First-principles data

formula & space group & case & observed & theory & remark & volume per atom [Å³ per atom] \\
\hline
Ca$_3$In & #225 & (111) in-plane biaxial strain of +0.75% & - & PBEsol & - & 31.6 \\
SnZn$_3$S$_4$ & #6 & - & - & rev-vdW-DF2 & - & 24.1 \\
WMo7 & P2/m & -0.8% biaxial strain in the (100) plane & - & EAM (force field) & - & 15.6 \\
Cu$_2$In$_2$HfSnO$_8$ & #44 & - & - & PBEsol & - & 12.7 \\
B2 ZnAu & Pm-3m & - & volume = 15.48 Å³/atom (diffraction) & r2SCAN & - & 15.7 \\
TiSiC$_2$ & #156 & (0001) in-plane biaxial strain of +1% & - & MACE-MPA-0+D3(BJ) (machine-learned potential) & - & 11.8 \\
NbNi$_9$Al$_2$ & #123 & +1.5% uniaxial deformation along [100] & - & r2SCAN & - & 11.3 \\
IrPd3 & P-6m2 & - & - & SevenNet-l3i5 (machine-learned potential) & - & 15.2 \\
anatase-type ZrO$_2$ & #141 & +1% uniaxial deformation along [001] & unstrained ZrO2 (P21/c): volume = 11.74 Å³/atom (diffraction) & PET-MAD-S 1.6 (machine-learned potential) & - & 14.4 \\
SnHf$_3$O$_8$ & #156 & (0001) in-plane biaxial strain of +0.5% & - & CHGNet 0.3.0+D3(BJ) (machine-learned potential) & - & 30.0 \\
SiC & #166 & +0.8% uniaxial deformation along [11$\bar{2}$0] & unstrained SiC (24-layer polytype, R3m): volume = 10.37 Å³/atom (diffraction) & GFN1-xTB (tight binding) & - & 11.7 \\
HfReS$_2$Se$_2$ & #156 & (0001) in-plane biaxial strain of +3% & - & rev-vdW-DF2 & - & 22.1 \\
PbBi$_2$Te$_4$ & #119 & - & - & PET-MAD-S 1.6 (machine-learned potential) & - & 36.7 \\
Sr$_2$PbZrO$_6$ & #225 & 5 GPa & - & r2SCAN & - & 14.2 \\
LiEuSb & #62 & - & - & PBE+U & - & 27.0 \\
Cd$_2$ZnSe$_3$ & #156 & - & - & Stillinger-Weber (force field) & - & 25.9 \\
ZrTiSe$_4$ & #65 & - & ZrTiSe4 (P2/m): volume = 23.13 Å³/atom (diffraction) & PBE & - & 25.0 \\
GaAlN2 & P3m1 & +4.5% biaxial strain in the (0001) plane & - & CHGNet 0.3.0 (machine-learned potential) & - & 11.7 \\
LiSbTe$_2$ & #166 & - & - & PBEsol & - & 27.4 \\
Pt$_3$AlPb$_2$I$_2$ & #44 & - & - & LDA & - & 24.7 \\
LuPtSn & #189 & (0001) in-plane biaxial strain of +3% & - & PBE & - & 21.6 \\
PdCu3 & Pmmm & - & PdCu3 (P4/mmm): volume = 12.50 Å³/atom (diffraction) & PET-OMat-S (machine-learned potential) & - & 12.8 \\
Ta$_2$H & #12 & - & - & PET-OMAD-S (machine-learned potential) & - & 12.5 \\
In$_2$ZrN$_2$S$_2$ & #187 & 8 GPa & - & PBEsol & - & 16.7 \\
ScAl$_3$O$_6$ & #146 & - & - & SevenNet-0 (machine-learned potential) & - & 9.5 \\
HfZrSe4 & Pc & +2% biaxial strain in the (010) plane & - & PET-OMat-S (machine-learned potential) & - & 24.0 \\
FeCl$_2$ & #136 & (001) in-plane biaxial strain of -2.4% & unstrained FeCl2 (R-3m): volume = 21.91 Å³/atom (diffraction) & PET-OMat-S (machine-learned potential) & not the ground state & 20.7 \\
RbCuVO$_4$ & #159 & - & - & PBE+U & - & 18.1 \\
SnSi2O6 & C2 & -2.4% biaxial strain in the (001) plane & - & SevenNet-0+D3(BJ) (machine-learned potential) & - & 13.6 \\
Ta$_3$Nb$_3$Pb$_2$ & #155 & (0001) in-plane biaxial strain of -1.2% & - & PET-OMAD-S (machine-learned potential) & - & 18.6 \\
GeSi$_7$ & #115 & - & - & PBE & - & 20.8 \\
CoPdNi$_2$Ge$_4$ & #6 & - & - & PET-OMat-S (machine-learned potential) & - & 14.3 \\